compound  symmetry  system  functional  remark  result  measured
gaspéite (NiCO3)  -  +0.5% (0001) biaxial strain  r²SCAN  -  volume 9.0 Å³/atom  unstrained NiCO3 (R-3c): volume 9.05 Å³/atom (diffraction)
HfTiO4  P21  +1% strain applied along the [001] axis  PET-OMat-S (machine-learned potential)  -  total energy per atom referenced to zero strain 0.818 meV per atom; uniaxial normal stress (compression negative) 2.556 GPa  -
W2SSe3  P3m1  -3.6% (0001) biaxial strain  rev-vdW-DF2  -  electron effective mass 0.40 m_0  -
Ge2SbGaTe5  P3m1  -  rev-vdW-DF2  -  volume 28.4 Å³/atom  -
YScGaN3  P3m1  -  SevenNet-l3i5 (machine-learned potential)  -  G_Hill 74.60 GPa; E_VRH 197.5 GPa; C11 305.5 GPa; C12 145.4 GPa; C13 108.9 GPa; C33 342.1 GPa  -
ScBiFe2O6  R3  -  rSCAN  -  total magnetic moment per atom 0.00 μB/atom  -
LaMn4Zn8  I4/mmm  -  PET-OMat-S (machine-learned potential)  -  G_Hill 42.59 GPa; E_VRH 82.43 GPa; C11 163.1 GPa; C12 -29.88 GPa; C13 -31.43 GPa; C33 100.6 GPa  -
WPBr  -  sheet  GGA-PBEsol  doubtful  ionisation energy 6.08 eV  -
rock salt LaSe  Fm-3m  -  r²SCAN  -  volume 28.4 Å³/atom  volume 27.82 Å³/atom (diffraction)
InAlO3  R32  +2% (10-10) biaxial strain  LDA  -  theoretical direct band gap 2.613 eV  -
ScAl3C3  P63/mmc  -  LDA  -  theoretical E_gap 0.00 eV  -
BaGaBO3F2  P63/m  -  GGA-PBEsol  -  lattice parameter a 4.880 angstrom; unit-cell parameter c 9.484 angstrom; ρ 5.160 g/cm3; average nearest-neighbor distance 1.770 angstrom  a = 4.907, c = 9.62 Å (diffraction)
inverse Heusler Mn2CoGe  F-43m  -0.5% uniaxial strain along [001]  LDA  -  density of states within about 0.2 eV of the Fermi energy 0.852 states/eV per atom; Fermi velocity averaged over the Fermi surface 1.266 10⁵ m/s; degree of spin polarisation around EF 92.62 %; maximum site-projected spin moment 2.463 Bohr magnetons; total energy per atom referenced to zero strain 0.108 meV per atom; uniaxial normal stress (compression negative) -0.712 GPa  -
Ruddlesden–Popper Ba3Zr2O7  -  -  r²SCAN  doubtful: the result may have an error that comes from the set-up or the analysis  avg. 1NN shell distance (Ba site) 2.926 angstrom  -
Pb2ZnBr6  I4/mmm  same cell size and shape as Pb2ZnCl6  rVV10  -  theoretical E_gap 1.33 eV  -
AlB2N2P  P3m1  -  LDA  -  enthalpy of formation -0.85 eV/atom  -